Relaxed structures from a DFT study of Ni on Mo's site in MoTe2 (P63/mmc)

They can include metastable forms and reference structures, such as a clean host or a free molecule. Learned potentials proposed many of the starting structures, and made any amorphous part.

A periodic cell (Mo17NiTe36, charge -2), relaxed in r2SCAN+rVV10:
54
Lattice="10.6266 0 0 5.3133 9.2029 0 0 0 14.1809" pbc="T T T"
Te 1.908 0.951 1.684
Te 5.324 0.967 1.688
Te 8.739 0.985 1.714
Te 8.927 7.045 1.746
Te 12.346 7.062 1.723
Te 3.509 4.112 1.781
Te 7.088 4.138 1.759
Te 5.322 7.167 1.761
Te 10.616 3.732 2.186
Ni 10.641 1.287 3.277
Mo 3.661 2.063 3.522
Mo 6.958 2.111 3.526
Mo 14.06 8.149 3.499
Mo 7.201 8.165 3.486
Mo 5.301 5.12 3.553
Mo 12.422 5.174 3.646
Mo 10.647 8.129 3.56
Mo 8.78 5.138 3.658
Te 1.696 1.125 5.129
Te 8.949 1.159 5.114
Te 5.326 7.229 5.27
Te 5.325 0.986 5.377
Te 3.558 4.086 5.36
Te 7.025 4.104 5.391
Te 8.847 7.212 5.389
Te 12.413 7.208 5.413
Te 10.6 4.258 5.561
Te 3.537 2.043 8.838
Te 7.085 2.044 8.843
Te 10.624 2.039 8.837
Te 5.309 5.123 8.833
Te 8.846 5.111 8.825
Te 12.399 5.108 8.825
Te 7.078 8.186 8.842
Te 10.625 8.178 8.839
Te 14.171 8.187 8.837
Mo 1.772 1.029 10.642
Mo 5.314 1.025 10.634
Mo 8.86 1.025 10.642
Mo 3.545 4.096 10.634
Mo 7.082 4.099 10.636
Mo 10.624 4.093 10.622
Mo 8.855 7.149 10.632
Mo 5.313 7.163 10.638
Mo 12.404 7.154 10.63
Te 3.546 2.05 12.431
Te 7.08 2.049 12.431
Te 10.625 2.049 12.438
Te 5.308 5.115 12.436
Te 8.859 5.103 12.431
Te 12.387 5.104 12.427
Te 7.088 8.175 12.432
Te 10.626 8.172 12.422
Te 14.162 8.178 12.436

A periodic cell (Mo17NiTe36, charge -2, net moment 2 μB), relaxed in r2SCAN+rVV10 with forces of up to 0.12 eV/Å left:
54
Lattice="10.6266 0 0 5.3133 9.2029 0 0 0 14.1809" pbc="T T T"
Te 5.343 0.948 1.565
Te 1.894 0.947 1.706
Te 8.759 0.985 1.727
Te 5.31 7.114 1.739
Te 8.931 7.1 1.731
Te 12.353 7.117 1.695
Te 7.129 4.109 1.803
Te 3.44 4.066 1.852
Te 10.614 3.814 2.145
Ni 10.641 1.323 3.299
Mo 3.768 1.899 3.507
Mo 6.876 2 3.508
Mo 5.303 5.089 3.548
Mo 7.156 8.131 3.486
Mo 14.098 8.131 3.5
Mo 12.341 5.292 3.65
Mo 10.662 8.225 3.557
Mo 8.838 5.234 3.66
Te 1.717 1.101 5.124
Te 8.929 1.143 5.112
Te 3.493 4.03 5.29
Te 7.063 4.071 5.341
Te 5.318 7.172 5.284
Te 8.848 7.274 5.397
Te 12.423 7.275 5.432
Te 5.344 0.983 5.482
Te 10.597 4.311 5.562
Te 3.536 2.043 8.842
Te 7.088 2.046 8.847
Te 10.625 2.041 8.84
Te 5.307 5.114 8.836
Te 8.845 5.113 8.825
Te 12.401 5.111 8.826
Te 7.074 8.183 8.842
Te 10.624 8.177 8.85
Te 14.175 8.185 8.839
Mo 1.773 1.025 10.643
Mo 5.314 1.028 10.638
Mo 8.861 1.024 10.643
Mo 3.542 4.093 10.639
Mo 7.084 4.099 10.64
Mo 10.625 4.099 10.623
Mo 8.848 7.149 10.634
Mo 5.313 7.158 10.641
Mo 12.408 7.152 10.633
Te 3.543 2.048 12.435
Te 7.085 2.049 12.433
Te 10.626 2.052 12.437
Te 5.307 5.109 12.44
Te 8.86 5.105 12.436
Te 12.386 5.104 12.434
Te 7.084 8.173 12.437
Te 10.625 8.169 12.417
Te 14.166 8.177 12.438

A periodic cell (Mo17NiTe36, charge -2, net moment 4 μB), relaxed in r2SCAN+rVV10:
54
Lattice="10.6266 0 0 5.3133 9.2029 0 0 0 14.1809" pbc="T T T"
Te 5.306 0.974 1.628
Te 8.913 7.196 1.611
Te 12.351 7.177 1.633
Te 3.518 4.08 1.786
Te 7.122 4.085 1.799
Te 5.323 7.19 1.801
Te 1.758 1.004 1.874
Te 8.901 1.05 1.911
Te 10.605 4.101 1.862
Mo 3.701 1.976 3.54
Mo 6.898 1.96 3.541
Ni 10.623 2.028 3.542
Mo 5.311 5.108 3.542
Mo 8.84 5.347 3.541
Mo 12.413 5.285 3.542
Mo 7.278 8.047 3.544
Mo 14.001 8.062 3.544
Mo 10.623 8.182 3.542
Te 1.757 1.006 5.208
Te 8.901 1.051 5.173
Te 10.604 4.101 5.223
Te 3.516 4.079 5.296
Te 7.124 4.084 5.283
Te 5.324 7.189 5.286
Te 5.305 0.975 5.454
Te 8.915 7.193 5.474
Te 12.351 7.176 5.452
Te 3.538 2.046 8.83
Te 7.088 2.049 8.833
Te 10.628 2.048 8.838
Te 5.309 5.109 8.832
Te 8.855 5.108 8.83
Te 12.395 5.109 8.826
Te 7.079 8.183 8.83
Te 14.173 8.184 8.832
Te 10.625 8.183 8.856
Mo 1.781 1.026 10.632
Mo 5.317 1.042 10.634
Mo 8.856 1.026 10.632
Mo 3.538 4.09 10.632
Mo 7.086 4.093 10.632
Mo 10.632 4.102 10.633
Mo 5.316 7.159 10.631
Mo 8.845 7.152 10.632
Mo 12.414 7.153 10.631
Te 3.538 2.046 12.437
Te 7.09 2.047 12.433
Te 10.628 2.047 12.427
Te 5.309 5.111 12.431
Te 8.854 5.108 12.436
Te 12.395 5.11 12.437
Te 7.08 8.182 12.432
Te 10.627 8.177 12.41
Te 14.174 8.182 12.43

A periodic cell (Mo17NiTe36), relaxed in r2SCAN+rVV10:
54
Lattice="10.6266 0 0 5.3133 9.2029 0 0 0 14.1809" pbc="T T T"
Te 5.371 0.986 1.589
Te 12.387 7.229 1.601
Te 5.326 7.13 1.749
Te 8.932 7.206 1.69
Te 3.47 4.053 1.819
Te 7.081 4.107 1.757
Te 1.773 1.039 1.932
Te 10.642 4.101 1.903
Te 8.92 1.051 1.964
Mo 3.795 1.924 3.543
Mo 6.894 2.039 3.545
Ni 10.667 2.108 3.546
Mo 5.296 5.097 3.544
Mo 8.784 5.241 3.545
Mo 12.408 5.382 3.545
Mo 7.148 8.035 3.544
Mo 14.087 8.003 3.546
Mo 10.7 8.234 3.545
Te 8.916 1.049 5.132
Te 1.773 1.039 5.159
Te 10.643 4.101 5.184
Te 3.471 4.053 5.27
Te 7.082 4.107 5.331
Te 5.325 7.129 5.341
Te 8.932 7.205 5.399
Te 5.366 0.986 5.499
Te 12.389 7.233 5.489
Te 3.55 2.05 8.84
Te 7.101 2.054 8.844
Te 10.64 2.051 8.84
Te 5.321 5.113 8.838
Te 8.863 5.116 8.84
Te 12.408 5.116 8.839
Te 7.092 8.185 8.841
Te 14.187 8.19 8.84
Te 10.637 8.19 8.853
Mo 1.785 1.031 10.634
Mo 5.331 1.042 10.637
Mo 8.878 1.036 10.635
Mo 3.556 4.099 10.635
Mo 7.097 4.102 10.636
Mo 10.641 4.101 10.634
Mo 5.33 7.163 10.634
Mo 8.866 7.165 10.635
Mo 12.421 7.166 10.633
Te 3.549 2.051 12.43
Te 7.103 2.054 12.43
Te 10.64 2.052 12.428
Te 5.319 5.115 12.431
Te 8.864 5.116 12.429
Te 12.407 5.117 12.428
Te 7.091 8.185 12.43
Te 10.639 8.185 12.416
Te 14.186 8.188 12.426

A periodic cell (Mo17NiTe36, net moment 2 μB), relaxed in r2SCAN+rVV10 with forces of up to 0.14 eV/Å left:
54
Lattice="10.6266 0 0 5.3133 9.2029 0 0 0 14.1809" pbc="T T T"
Te 5.325 0.986 1.635
Te 12.364 7.189 1.645
Te 7.091 4.106 1.744
Te 5.328 7.148 1.742
Te 8.91 7.193 1.663
Te 3.526 4.084 1.784
Te 1.745 1.027 1.919
Te 8.887 1.041 1.945
Te 10.614 4.073 1.903
Mo 3.714 1.992 3.541
Mo 6.901 2.059 3.543
Ni 10.656 2.075 3.542
Mo 5.33 5.116 3.541
Mo 8.781 5.266 3.542
Mo 12.425 5.281 3.541
Mo 7.173 8.033 3.54
Mo 14.096 8.014 3.541
Mo 10.643 8.2 3.541
Te 8.887 1.041 5.14
Te 1.744 1.028 5.164
Te 10.614 4.074 5.178
Te 3.526 4.084 5.298
Te 7.092 4.106 5.338
Te 5.328 7.147 5.34
Te 5.322 0.984 5.447
Te 8.908 7.195 5.418
Te 12.366 7.191 5.437
Te 3.537 2.044 8.838
Te 7.084 2.045 8.841
Te 10.624 2.043 8.838
Te 5.31 5.109 8.836
Te 8.853 5.109 8.84
Te 12.397 5.108 8.837
Te 7.08 8.18 8.839
Te 10.626 8.183 8.848
Te 14.171 8.181 8.838
Mo 1.772 1.027 10.633
Mo 5.316 1.033 10.634
Mo 8.862 1.028 10.633
Mo 3.546 4.093 10.633
Mo 7.086 4.095 10.634
Mo 10.63 4.092 10.632
Mo 5.317 7.159 10.632
Mo 8.856 7.16 10.633
Mo 12.407 7.158 10.631
Te 3.537 2.045 12.428
Te 7.085 2.045 12.427
Te 10.624 2.044 12.427
Te 5.31 5.11 12.429
Te 8.853 5.109 12.426
Te 12.396 5.108 12.427
Te 7.08 8.18 12.426
Te 10.628 8.178 12.418
Te 14.17 8.18 12.426

A periodic cell (Mo17NiTe36, net moment 4 μB), relaxed in r2SCAN+rVV10 with forces of up to 0.12 eV/Å left:
54
Lattice="10.6266 0 0 5.3133 9.2029 0 0 0 14.1809" pbc="T T T"
Te 5.308 0.984 1.642
Te 8.917 7.194 1.615
Te 12.359 7.175 1.641
Te 3.522 4.082 1.78
Te 7.109 4.089 1.783
Te 5.32 7.177 1.783
Te 1.739 1.004 1.885
Te 8.923 1.06 1.925
Te 10.596 4.085 1.883
Mo 3.662 1.974 3.54
Mo 6.914 1.977 3.541
Ni 10.701 2.099 3.542
Mo 5.314 5.112 3.542
Mo 8.832 5.329 3.544
Mo 12.397 5.258 3.543
Mo 7.256 8.05 3.54
Mo 14.021 8.063 3.542
Mo 10.636 8.188 3.542
Te 1.741 1.002 5.196
Te 8.923 1.06 5.159
Te 10.596 4.083 5.201
Te 3.522 4.079 5.303
Te 7.108 4.087 5.302
Te 5.322 7.178 5.301
Te 5.308 0.984 5.44
Te 12.359 7.175 5.445
Te 8.914 7.197 5.468
Te 3.535 2.044 8.835
Te 7.086 2.045 8.837
Te 10.624 2.043 8.837
Te 5.31 5.109 8.834
Te 8.853 5.108 8.838
Te 12.395 5.108 8.835
Te 7.079 8.181 8.838
Te 14.17 8.181 8.837
Te 10.627 8.181 8.854
Mo 1.771 1.026 10.633
Mo 5.314 1.036 10.632
Mo 8.859 1.026 10.632
Mo 3.543 4.091 10.632
Mo 7.085 4.093 10.632
Mo 10.628 4.091 10.631
Mo 5.314 7.159 10.632
Mo 8.851 7.157 10.632
Mo 12.408 7.155 10.633
Te 3.536 2.045 12.43
Te 7.086 2.045 12.428
Te 10.624 2.044 12.427
Te 5.309 5.111 12.43
Te 8.854 5.108 12.426
Te 12.394 5.107 12.428
Te 7.079 8.18 12.426
Te 10.627 8.181 12.412
Te 14.17 8.182 12.427

A periodic cell (Mo17NiTe36, charge +2), relaxed in r2SCAN+rVV10:
54
Lattice="10.6266 0 0 5.3133 9.2029 0 0 0 14.1809" pbc="T T T"
Te 8.903 7.187 1.61
Te 5.319 0.991 1.661
Te 7.082 4.101 1.716
Te 5.32 7.151 1.713
Te 12.368 7.182 1.662
Te 3.534 4.09 1.764
Te 1.761 0.972 1.904
Te 8.932 1.067 1.946
Te 10.578 4.113 1.904
Mo 3.677 2.016 3.54
Mo 6.935 2.084 3.542
Ni 10.733 2.108 3.54
Mo 5.346 5.133 3.542
Mo 8.694 5.303 3.542
Mo 12.441 5.25 3.542
Mo 7.164 7.949 3.541
Mo 14.132 8.024 3.542
Mo 10.62 8.18 3.541
Te 8.935 1.067 5.137
Te 1.759 0.974 5.176
Te 10.579 4.113 5.177
Te 3.534 4.089 5.318
Te 5.318 0.989 5.419
Te 7.082 4.101 5.368
Te 5.321 7.148 5.372
Te 12.368 7.181 5.422
Te 8.903 7.186 5.473
Te 3.535 2.043 8.838
Te 7.082 2.047 8.841
Te 10.624 2.041 8.839
Te 5.307 5.108 8.841
Te 8.85 5.108 8.842
Te 12.396 5.107 8.838
Te 7.078 8.181 8.843
Te 14.168 8.179 8.84
Te 10.627 8.185 8.853
Mo 1.771 1.028 10.634
Mo 5.315 1.037 10.633
Mo 8.861 1.028 10.633
Mo 3.543 4.092 10.632
Mo 7.084 4.094 10.634
Mo 10.629 4.09 10.63
Mo 5.315 7.158 10.631
Mo 8.853 7.159 10.632
Mo 12.409 7.155 10.632
Te 3.536 2.046 12.428
Te 7.083 2.046 12.426
Te 10.623 2.044 12.426
Te 5.306 5.109 12.425
Te 8.852 5.107 12.423
Te 12.393 5.106 12.426
Te 7.078 8.178 12.423
Te 10.629 8.179 12.411
Te 14.168 8.178 12.425

A periodic cell (Mo17NiTe36, charge -4), relaxed in r2SCAN+rVV10:
54
Lattice="10.6266 0 0 5.3133 9.2029 0 0 0 14.1809" pbc="T T T"
Te 12.407 7.205 1.618
Te 8.811 0.936 1.736
Te 5.284 0.989 1.676
Te 7.101 4.091 1.737
Te 10.649 4.233 1.689
Te 5.401 7.13 1.777
Te 8.868 7.264 1.766
Te 3.511 4.005 1.857
Te 1.546 1.156 2.155
Ni 9.939 2.473 3.304
Mo 6.998 1.986 3.498
Mo 8.891 5.196 3.482
Mo 12.407 5.329 3.521
Mo 14.153 7.989 3.522
Mo 3.696 1.872 3.627
Mo 5.353 5.086 3.553
Mo 10.73 8.205 3.556
Mo 7.144 8.118 3.651
Te 9.033 1.02 5.096
Te 10.694 3.993 5.132
Te 3.505 4.05 5.275
Te 7.156 4.066 5.284
Te 5.44 0.979 5.442
Te 5.345 7.089 5.374
Te 8.963 7.112 5.362
Te 12.436 7.202 5.449
Te 1.93 0.899 5.542
Te 3.552 2.041 8.845
Te 5.319 5.1 8.838
Te 12.415 5.104 8.836
Te 7.086 8.158 8.8
Te 14.187 8.171 8.846
Te 7.11 2.038 8.854
Te 10.646 2.044 8.863
Te 8.86 5.107 8.859
Te 10.637 8.174 8.863
Mo 1.799 0.961 10.629
Mo 5.332 1.031 10.649
Mo 7.082 4.094 10.649
Mo 5.343 7.15 10.649
Mo 12.43 7.129 10.646
Mo 8.824 7.17 10.643
Mo 8.88 1.002 10.652
Mo 3.549 4.101 10.653
Mo 10.659 4.121 10.658
Te 3.54 2.028 12.447
Te 10.658 2.035 12.43
Te 8.851 5.12 12.442
Te 10.634 8.169 12.426
Te 14.188 8.166 12.444
Te 7.107 2.037 12.453
Te 5.32 5.104 12.464
Te 12.423 5.11 12.463
Te 7.09 8.18 12.478

A periodic cell (Mo17NiTe36, charge -3, net moment 1 μB), relaxed in r2SCAN+rVV10:
54
Lattice="10.6266 0 0 5.3133 9.2029 0 0 0 14.1809" pbc="T T T"
Te 5.353 0.966 1.607
Te 1.905 0.933 1.675
Te 8.764 0.989 1.735
Te 5.316 7.135 1.748
Te 12.349 7.123 1.676
Te 3.442 4.083 1.849
Te 7.101 4.128 1.777
Te 8.947 7.066 1.757
Te 10.633 3.794 2.17
Ni 10.659 1.26 3.295
Mo 3.728 1.921 3.508
Mo 6.917 2.066 3.52
Mo 5.308 5.109 3.55
Mo 7.178 8.133 3.484
Mo 14.071 8.116 3.499
Mo 12.316 5.312 3.632
Mo 10.688 8.209 3.556
Mo 8.804 5.158 3.663
Te 1.716 1.094 5.134
Te 8.948 1.147 5.102
Te 3.478 4.046 5.27
Te 5.323 7.193 5.28
Te 5.347 0.994 5.445
Te 7.028 4.095 5.376
Te 8.863 7.242 5.377
Te 12.419 7.265 5.444
Te 10.596 4.273 5.557
Te 3.536 2.046 8.84
Te 7.088 2.046 8.845
Te 10.627 2.043 8.843
Te 5.306 5.117 8.835
Te 8.844 5.115 8.816
Te 12.398 5.109 8.821
Te 7.075 8.182 8.839
Te 10.623 8.178 8.85
Te 14.176 8.187 8.836
Mo 1.778 1.02 10.645
Mo 5.314 1.032 10.638
Mo 8.859 1.024 10.644
Mo 3.54 4.095 10.641
Mo 7.083 4.1 10.64
Mo 10.623 4.107 10.624
Mo 8.843 7.146 10.635
Mo 5.313 7.161 10.642
Mo 12.411 7.15 10.631
Te 3.544 2.05 12.438
Te 7.085 2.05 12.436
Te 10.627 2.053 12.435
Te 5.306 5.113 12.444
Te 8.858 5.105 12.441
Te 12.386 5.107 12.44
Te 7.086 8.173 12.442
Te 10.625 8.171 12.419
Te 14.165 8.179 12.44

A periodic cell (Mo17NiTe36, charge -1, net moment 1 μB), relaxed in r2SCAN+rVV10 with forces of up to 0.14 eV/Å left:
54
Lattice="10.6266 0 0 5.3133 9.2029 0 0 0 14.1809" pbc="T T T"
Te 5.342 0.983 1.592
Te 12.379 7.216 1.615
Te 8.923 7.207 1.675
Te 3.501 4.067 1.822
Te 7.108 4.099 1.77
Te 5.338 7.14 1.756
Te 1.755 1.052 1.92
Te 10.645 4.08 1.896
Te 8.901 1.046 1.955
Mo 3.764 1.923 3.545
Mo 6.869 2.013 3.544
Ni 10.649 2.094 3.545
Mo 5.331 5.112 3.545
Mo 8.834 5.272 3.545
Mo 12.396 5.354 3.545
Mo 14.083 8.006 3.545
Mo 7.176 8.064 3.544
Mo 10.688 8.237 3.545
Te 8.9 1.046 5.135
Te 1.754 1.052 5.171
Te 10.645 4.081 5.194
Te 3.5 4.068 5.268
Te 7.109 4.098 5.318
Te 5.338 7.14 5.334
Te 8.922 7.209 5.414
Te 5.341 0.984 5.497
Te 12.38 7.218 5.475
Te 3.549 2.052 8.837
Te 7.103 2.054 8.841
Te 10.639 2.052 8.835
Te 5.322 5.114 8.835
Te 8.867 5.117 8.837
Te 12.409 5.116 8.836
Te 7.092 8.187 8.836
Te 14.188 8.191 8.838
Te 10.636 8.188 8.855
Mo 1.784 1.032 10.634
Mo 5.329 1.042 10.636
Mo 8.877 1.035 10.635
Mo 3.556 4.099 10.635
Mo 7.098 4.102 10.635
Mo 10.641 4.099 10.635
Mo 5.33 7.163 10.634
Mo 8.863 7.164 10.635
Mo 12.421 7.164 10.633
Te 3.549 2.053 12.433
Te 7.105 2.054 12.432
Te 10.639 2.052 12.434
Te 5.321 5.116 12.435
Te 8.867 5.116 12.433
Te 12.408 5.116 12.432
Te 7.093 8.188 12.432
Te 10.638 8.185 12.415
Te 14.187 8.19 12.428

A periodic cell (Mo17NiTe36, charge -1, net moment 3 μB), relaxed in r2SCAN+rVV10:
54
Lattice="10.6266 0 0 5.3133 9.2029 0 0 0 14.1809" pbc="T T T"
Te 5.315 0.975 1.618
Te 8.93 7.199 1.599
Te 12.355 7.181 1.62
Te 3.537 4.089 1.781
Te 7.131 4.09 1.802
Te 5.334 7.196 1.804
Te 1.758 1.028 1.921
Te 8.897 1.046 1.933
Te 10.626 4.079 1.919
Mo 3.733 1.99 3.543
Mo 6.885 1.966 3.544
Ni 10.665 2.072 3.544
Mo 5.32 5.114 3.545
Mo 12.445 5.306 3.545
Mo 8.839 5.366 3.545
Mo 7.296 8.037 3.544
Mo 13.999 8.044 3.545
Mo 10.631 8.184 3.544
Te 1.757 1.029 5.167
Te 8.897 1.046 5.156
Te 10.626 4.08 5.17
Te 3.537 4.088 5.308
Te 7.132 4.09 5.286
Te 5.335 7.196 5.285
Te 5.313 0.975 5.468
Te 8.929 7.201 5.49
Te 12.355 7.183 5.47
Te 3.549 2.054 8.838
Te 7.1 2.054 8.838
Te 10.638 2.051 8.837
Te 5.325 5.118 8.834
Te 8.866 5.114 8.839
Te 12.41 5.115 8.836
Te 7.091 8.189 8.839
Te 14.185 8.19 8.837
Te 10.639 8.191 8.858
Mo 1.785 1.034 10.636
Mo 5.328 1.046 10.637
Mo 8.873 1.034 10.635
Mo 3.557 4.101 10.635
Mo 7.098 4.101 10.636
Mo 10.642 4.099 10.634
Mo 5.328 7.166 10.635
Mo 8.863 7.163 10.635
Mo 12.424 7.162 10.634
Te 3.55 2.054 12.434
Te 7.101 2.053 12.434
Te 10.638 2.052 12.433
Te 5.324 5.119 12.437
Te 8.866 5.114 12.432
Te 12.409 5.115 12.432
Te 7.091 8.188 12.431
Te 10.641 8.186 12.412
Te 14.185 8.189 12.432

A periodic cell (Mo17NiTe36, charge -1, net moment 5 μB), relaxed in r2SCAN+rVV10:
54
Lattice="10.6266 0 0 5.3133 9.2029 0 0 0 14.1809" pbc="T T T"
Te 5.323 0.951 1.61
Te 1.843 0.959 1.742
Te 8.914 7.146 1.667
Te 12.357 7.146 1.671
Te 8.807 0.986 1.763
Te 3.474 4.07 1.827
Te 7.126 4.083 1.817
Te 5.316 7.142 1.752
Te 10.604 3.897 2.106
Ni 10.642 1.398 3.395
Mo 3.703 1.912 3.516
Mo 6.92 1.942 3.522
Mo 5.307 5.119 3.544
Mo 7.184 8.113 3.514
Mo 14.079 8.118 3.522
Mo 10.639 8.182 3.55
Mo 8.84 5.323 3.606
Mo 12.37 5.313 3.603
Te 1.741 1.053 5.188
Te 8.907 1.087 5.181
Te 3.505 4.048 5.28
Te 7.093 4.061 5.295
Te 5.319 7.17 5.303
Te 5.32 0.975 5.45
Te 10.595 4.229 5.38
Te 12.397 7.241 5.445
Te 8.866 7.254 5.446
Te 3.536 2.044 8.841
Te 7.087 2.043 8.843
Te 10.625 2.041 8.843
Te 5.309 5.109 8.837
Te 8.849 5.108 8.835
Te 12.397 5.107 8.834
Te 7.076 8.181 8.843
Te 14.173 8.182 8.841
Te 10.625 8.178 8.854
Mo 1.773 1.024 10.641
Mo 5.314 1.032 10.637
Mo 8.859 1.023 10.641
Mo 3.541 4.092 10.637
Mo 7.085 4.093 10.637
Mo 10.627 4.095 10.63
Mo 5.313 7.155 10.638
Mo 8.85 7.151 10.635
Mo 12.407 7.151 10.634
Te 3.54 2.046 12.435
Te 7.084 2.046 12.432
Te 10.625 2.048 12.434
Te 5.309 5.107 12.437
Te 8.857 5.105 12.435
Te 12.389 5.104 12.435
Te 7.082 8.174 12.433
Te 10.625 8.173 12.416
Te 14.168 8.176 12.434

A periodic cell (Mo17NiTe36, charge +1, net moment 1 μB), relaxed in r2SCAN+rVV10:
54
Lattice="10.6266 0 0 5.3133 9.2029 0 0 0 14.1809" pbc="T T T"
Te 5.332 0.99 1.624
Te 12.373 7.196 1.622
Te 7.088 4.103 1.742
Te 5.323 7.151 1.735
Te 8.914 7.196 1.664
Te 3.518 4.079 1.762
Te 1.748 1.033 1.901
Te 8.9 1.045 1.93
Te 10.629 4.081 1.887
Mo 3.723 1.997 3.536
Mo 6.906 2.049 3.534
Ni 10.663 2.088 3.536
Mo 5.309 5.112 3.535
Mo 8.785 5.254 3.535
Mo 12.452 5.3 3.535
Mo 7.157 8.044 3.535
Mo 14.09 8.012 3.534
Mo 10.673 8.212 3.536
Te 8.9 1.044 5.138
Te 1.747 1.033 5.173
Te 10.628 4.081 5.178
Te 3.517 4.078 5.31
Te 7.089 4.101 5.327
Te 5.322 7.149 5.334
Te 5.332 0.989 5.448
Te 8.914 7.196 5.406
Te 12.377 7.197 5.449
Te 3.549 2.053 8.835
Te 7.1 2.053 8.836
Te 10.638 2.051 8.832
Te 5.324 5.117 8.836
Te 8.867 5.117 8.835
Te 12.409 5.116 8.834
Te 7.094 8.19 8.835
Te 14.185 8.19 8.835
Te 10.639 8.191 8.853
Mo 1.783 1.035 10.63
Mo 5.33 1.044 10.631
Mo 8.875 1.036 10.63
Mo 3.556 4.1 10.629
Mo 7.1 4.1 10.63
Mo 10.641 4.097 10.628
Mo 5.33 7.168 10.629
Mo 8.865 7.165 10.63
Mo 12.422 7.164 10.629
Te 3.549 2.053 12.424
Te 7.101 2.053 12.425
Te 10.637 2.052 12.426
Te 5.323 5.118 12.422
Te 8.867 5.116 12.424
Te 12.407 5.115 12.423
Te 7.093 8.189 12.424
Te 10.641 8.187 12.408
Te 14.184 8.189 12.423

A periodic cell (Mo17NiTe36, charge +1, net moment 3 μB), relaxed in r2SCAN+rVV10:
54
Lattice="10.6266 0 0 5.3133 9.2029 0 0 0 14.1809" pbc="T T T"
Te 5.33 1.004 1.674
Te 7.097 4.114 1.738
Te 5.337 7.152 1.733
Te 8.91 7.19 1.688
Te 12.385 7.184 1.677
Te 3.551 4.098 1.774
Te 1.743 1.026 1.89
Te 8.914 1.053 1.93
Te 10.619 4.069 1.88
Mo 3.659 2.017 3.545
Mo 6.952 2.079 3.546
Ni 10.672 2.083 3.545
Mo 5.343 5.13 3.545
Mo 8.806 5.232 3.547
Mo 12.427 5.228 3.545
Mo 14.137 8.042 3.544
Mo 7.156 8.066 3.544
Mo 10.655 8.201 3.545
Te 1.742 1.026 5.201
Te 8.915 1.052 5.16
Te 10.619 4.069 5.209
Te 3.551 4.098 5.316
Te 5.329 1.003 5.416
Te 7.097 4.112 5.352
Te 5.338 7.151 5.356
Te 8.91 7.191 5.401
Te 12.387 7.185 5.412
Te 3.549 2.049 8.841
Te 10.638 2.049 8.843
Te 7.098 2.05 8.842
Te 5.323 5.117 8.845
Te 8.867 5.117 8.841
Te 12.408 5.115 8.84
Te 7.095 8.188 8.843
Te 14.183 8.187 8.841
Te 10.64 8.188 8.851
Mo 1.786 1.034 10.637
Mo 5.329 1.041 10.635
Mo 8.873 1.035 10.634
Mo 3.555 4.1 10.635
Mo 7.102 4.101 10.634
Mo 10.642 4.1 10.632
Mo 5.33 7.17 10.635
Mo 8.869 7.167 10.635
Mo 12.419 7.165 10.634
Te 3.55 2.052 12.43
Te 7.098 2.053 12.429
Te 10.636 2.053 12.426
Te 5.322 5.118 12.425
Te 8.867 5.117 12.427
Te 12.405 5.116 12.428
Te 7.094 8.189 12.428
Te 10.639 8.188 12.418
Te 14.18 8.189 12.427

A periodic cell (Mo17NiTe36, charge +2), relaxed in r2SCAN+rVV10:
54
Lattice="10.6266 0 0 5.3133 9.2029 0 0 0 14.1809" pbc="T T T"
Te 8.912 7.194 1.617
Te 5.332 1.005 1.69
Te 7.081 4.109 1.701
Te 5.33 7.14 1.697
Te 12.386 7.181 1.691
Te 3.538 4.091 1.783
Te 1.767 0.946 1.887
Te 10.557 4.132 1.883
Te 8.996 1.097 1.966
Mo 3.634 2.003 3.545
Mo 6.969 2.124 3.545
Ni 10.836 2.175 3.542
Mo 5.37 5.142 3.545
Mo 12.404 5.214 3.546
Mo 8.682 5.304 3.545
Mo 7.158 7.933 3.544
Mo 14.186 8.029 3.542
Mo 10.629 8.185 3.545
Te 8.995 1.098 5.121
Te 1.763 0.947 5.201
Te 10.556 4.132 5.207
Te 3.539 4.09 5.308
Te 5.331 1.005 5.398
Te 7.083 4.107 5.389
Te 5.329 7.139 5.391
Te 12.389 7.184 5.399
Te 8.912 7.193 5.472
Te 3.546 2.047 8.841
Te 10.635 2.047 8.844
Te 7.095 2.052 8.843
Te 5.316 5.113 8.845
Te 8.861 5.115 8.844
Te 12.406 5.114 8.839
Te 7.09 8.187 8.846
Te 14.179 8.186 8.843
Te 10.64 8.191 8.853
Mo 1.783 1.034 10.638
Mo 5.327 1.042 10.634
Mo 8.871 1.034 10.635
Mo 3.551 4.097 10.635
Mo 7.096 4.1 10.637
Mo 10.64 4.097 10.632
Mo 5.326 7.166 10.634
Mo 8.866 7.166 10.635
Mo 12.419 7.163 10.636
Te 3.549 2.05 12.431
Te 7.095 2.05 12.428
Te 10.634 2.051 12.427
Te 5.315 5.114 12.425
Te 8.864 5.114 12.424
Te 12.402 5.113 12.429
Te 7.089 8.184 12.426
Te 10.64 8.187 12.416
Te 14.18 8.186 12.427

A periodic cell (Mo17NiTe36, charge +1, net moment 1 μB), relaxed in r2SCAN+rVV10:
54
Lattice="10.6266 0 0 5.3133 9.2029 0 0 0 14.1809" pbc="T T T"
Te 8.841 7.166 1.616
Te 5.261 0.966 1.665
Te 7.019 4.075 1.735
Te 5.259 7.121 1.731
Te 12.307 7.158 1.677
Te 3.46 4.057 1.781
Te 1.696 0.956 1.894
Te 10.517 4.08 1.883
Te 8.898 1.058 1.964
Mo 3.608 1.967 3.544
Mo 6.874 2.042 3.545
Ni 10.722 2.124 3.544
Mo 5.277 5.099 3.545
Mo 12.344 5.218 3.546
Mo 8.653 5.283 3.546
Mo 7.113 7.938 3.546
Mo 14.065 8.015 3.545
Mo 10.553 8.159 3.546
Te 8.899 1.059 5.126
Te 1.694 0.958 5.198
Te 10.517 4.081 5.206
Te 3.46 4.057 5.309
Te 5.259 0.966 5.424
Te 7.02 4.075 5.356
Te 5.258 7.119 5.359
Te 12.31 7.161 5.414
Te 8.842 7.167 5.476
Te 3.531 2.045 8.844
Te 7.082 2.044 8.845
Te 10.62 2.046 8.845
Te 5.301 5.109 8.849
Te 8.846 5.108 8.849
Te 12.389 5.11 8.843
Te 7.071 8.182 8.849
Te 14.163 8.185 8.844
Te 10.62 8.184 8.86
Mo 1.765 1.028 10.641
Mo 5.309 1.036 10.64
Mo 8.856 1.029 10.641
Mo 3.533 4.091 10.64
Mo 7.078 4.091 10.641
Mo 10.623 4.092 10.639
Mo 5.306 7.161 10.64
Mo 8.845 7.159 10.639
Mo 12.401 7.157 10.639
Te 3.531 2.045 12.437
Te 7.082 2.044 12.437
Te 10.62 2.046 12.437
Te 5.3 5.11 12.431
Te 8.847 5.108 12.431
Te 12.388 5.109 12.437
Te 7.072 8.181 12.432
Te 10.621 8.18 12.418
Te 14.162 8.184 12.435
